Simulation summary

## Ga$_{5}$NPAs$_{3}$ (Cm), (010) surface plane, film thickness 5.7 Å
DFT (PBEsol) results
valence band maximum below the vacuum level: 5.34 eV

## RhPt4Cu7 (P-3m1), Al substituting for Pt (site 2 of 2), 6.25% Al
DFT-LDA results
DOS near E$_{F}$ (about ±0.4 eV): 0.537 states/eV per atom

## MoTlO4 (Cmmm)
HSE12 results
total magnetic moment per atom: 0.17 μB per atom

## InGaZnO4 (R3m), Pb substituting for In, 1 in 4
HSE06 hybrid DFT results
remark: doubtful: it includes the strain energy of another functional's geometry
ΔE$_{sub}$: 2.96 eV

## GaAl$_{3}$N$_{2}$P$_{2}$ (P3m1), (11$\bar{2}$0) surface plane, film thickness 8.7 Å
HSE06 hybrid DFT results
theoretical smallest valence-to-conduction band gap at the same k-point: 1.876 eV

## AgAlS2 (P3m1), Cr substituting for Ag, 1 in 9
r²SCAN+rVV10 results
remark: doubtful: it includes the strain energy of another functional's geometry
ΔE$_{sub}$: 0.08 eV

## Sn$_{12}$GeSiO$_{16}$ (P3m1), neutral V$_\text{Sn}$ (site 1 of 4), 30-atom cell, μ$_{i}$ = μ$_{i}$(pure element)
mBEEF results
remark: doubtful: it includes the strain energy of another functional's geometry
energy of formation: 3.22 eV

## Ga$_{5}$P$_{2}$As$_{2}$Sb (C2), (100) surface plane, film thickness 4.5 Å
HISS results
theoretical electronic band gap: 0.00 eV

## NiZnAs (P4/nmm), (001) surface plane, film thickness 11.0 Å
r2SCAN meta-GGA results
surface energy σ: 1.00 J m⁻²

## Ca$_{3}$AuIn$_{3}$Ge$_{2}$ (P$\bar{6}$2m)
DFT (PBEsol) results
ΔH$_{f}$: -0.63 eV/atom

## PdGa$_{3}$Sn (P2$_{1}$/m), (010) surface plane, film thickness 7.8 Å
r²SCAN+SOC results
DOS near E$_{F}$ (about ±0.2 eV): 0.262 states/eV per atom

## Mg$_{10}$NiRh$_{11}$P$_{2}$ (Cm)
mBEEF results
DOS near E$_{F}$ (about ±0.4 eV): 0.306 states/eV per atom

## Sc$_{4}$Si$_{3}$Ge (Cm)
DFT (PBEsol) results
theoretical electronic band gap: 0.00 eV

## MgY2ScC (P4/mmm), neutral Y vacancy, 30-atom cell
r2SCAN meta-GGA results
DOS near E$_{F}$ (about ±0.4 eV): 0.861 states/eV per atom

## La$_{5}$Ir$_{2}$ (C2/c), (001) surface plane, film thickness 3.6 Å
r2SCAN meta-GGA results
surface energy σ: 0.89 J m⁻²

## BaFeP (P4/nmm), (100) surface plane, film thickness 9.5 Å
r2SCAN meta-GGA results
vacuum work function: 2.65 eV

## Mg$_{4}$Sc$_{5}$Au (P4/mmm), neutral V$_\text{Sc}$ (site 1 of 3), 40-atom host supercell
r²SCAN+SOC results
DOS near E$_{F}$ (about ±0.4 eV): 0.936 states/eV per atom

## Fr$_{2}$TlTaO$_{4}$ (Imm2), neutral V$_\text{O}$ (5-fold site), 32-atom host supercell
r²SCAN0 results
remark: doubtful
theoretical largest energy gap near the Fermi level: 3.028 eV

## In$_{3}$BiSb$_{2}$S$_{6}$ (Cm)
vdW-DF2 results
electron band mass: 0.43 m₀

## Y$_{2}$Ni$_{4}$ZnAs$_{3}$ (C222)
HSE06 hybrid DFT results
DOS near E$_{F}$ (about ±0.4 eV): 0.349 states/eV per atom

## PtTe (R-3m), S substituting for Te, 1 in 14
SG4 results
DOS near E$_{F}$ (about ±0.4 eV): 0.453 states/eV per atom

## HfSeH2 (R3m), Sb substituting for Se, 1 in 16
r2SCAN meta-GGA results
remark: doubtful
total spin magnetic moment of the cell: 0.250 μB
largest atomic spin magnetic moment: 0.056 μB

## Ca2SnO4 (Pbam), Mn substituting for Ca, 1 in 8
r²SCANh results
theoretical largest energy gap near the Fermi level: 2.996 eV
theoretical energy separation between the highest filled and lowest empty states: 2.996 eV
total spin magnetic moment of the cell: 5 μB
largest atomic spin magnetic moment: 4.479 μB
observed: undoped Ca2SnO4 (Pbam): band gap = 5.05 eV

## RbTl2InBr4 (P2/m), neutral Tl-on-Br antisite (next to 1 In, 2 Rb and 3 Tl), 32-atom cell, from the pure elements
DFT (PBEsol) results
energy of formation: 4.08 eV

## LaRuFeP$_{2}$ (I$\bar{4}$m2), (100) surface plane, film thickness 5.9 Å
HSE06 hybrid DFT results
vacuum work function: 4.24 eV

## ScIrCoIn (F$\bar{4}$3m)
PET-OMat-S (machine-learned potential) results
bulk modulus B: 153 GPa

## Ti$_{3}$Fe$_{8}$Pt (P3m1), neutral V$_\text{Ti}$ (next to 12 Fe, 1 Pt and 3 Ti), 36-atom cell, μ$_{i}$ = μ$_{i}$(pure element)
SevenNet-0 (machine-learned potential) results
energy of formation: 2.93 eV

## MgSc$_{2}$Co (P4/mmm), Hf$_\text{Sc}$, 1/16 substitution
HSE06 hybrid DFT results
total spin magnetic moment of the cell: 9.16 μB
largest atomic spin magnetic moment: 1.722 μB

## wolframite-type magnesium tungstate, Sr$_\text{Mg}$, 12.5% Sr-doped
LAK results
theoretical largest energy gap near the Fermi level: 3.940 eV
theoretical energy separation between the highest filled and lowest empty states: 3.940 eV
observed: undoped MgWO4 (wolframite, monoclinic, P2/c): band gap = 4.06 eV

## In$_{3}$GaSe$_{2}$S$_{2}$ (P3m1), Zn$_\text{In}$ (site 4 of 6), 1/18 substitution
r²SCAN+D3(BJ) results
a-axis length: 3.874 Å
unit-cell parameter c: 32.47 Å
⟨d$_{NN}$⟩ (dopant site, 4-fold coordination): 2.417 Å
change in average atomic volume: -1.270 %

## In$_{2}$Ga$_{4}$Te$_{5}$Se (Cm), nanosheet, 1 monolayer
HSE06+D3(BJ) results
theoretical smallest valence-to-conduction band gap at the same k-point: 2.146 eV
direction-averaged hole mass m$_{h}$ (harmonic mean): 0.352 m₀

## Zr$_{2}$Ru$_{3}$NiGe$_{3}$ (Amm2)
MS1 results
ΔH$_{f}$: -0.57 eV/atom